First-principles data

Within r2SCAN+rVV10, BaPb3SnS5 (space group R3m) is found to have a largest principal effective mass of holes of 0.38 m_0, an energy separation between the highest and second-highest valence bands at the VBM k-point of 1.29 eV, a minimum energy separation to the next conduction band for states near the CBM of 0.67 eV, a closest approach in energy of the top valence band to the next lower band around the VBM of 0.58 eV and a highest conduction- or valence-band effective mass m* in any direction of 0.61 m_0.

Within r²SCAN, K2Ga2As2O7 (space group Imm2) (remark: or more) is found to have a largest principal effective mass of holes of 50 m_0.

Within r2SCAN+rVV10, defect chalcopyrite CdGa2S4 (space group I-4) is found to have a largest principal effective mass of holes of 1.38 m_0, an energy separation between the highest and second-highest valence bands at the VBM k-point of 0.00 eV, a minimum energy separation to the next conduction band for states near the CBM of 1.05 eV and a closest approach in energy of the top valence band to the next lower band around the VBM of 0.00 eV. Experiment gives CdGa2S4 (I-4) a hole mass of 0.59 m_e (single crystal, 10 K, analysis of measured exciton spectra).

Within r2SCAN+rVV10, CsRbSn2Br6 (space group Amm2) is found to have a largest principal effective mass of holes of 0.15 m_0, an energy separation between the highest and second-highest valence bands at the VBM k-point of 1.84 eV, a minimum energy separation to the next conduction band for states near the CBM of 0.20 eV and a closest approach in energy of the top valence band to the next lower band around the VBM of 1.72 eV.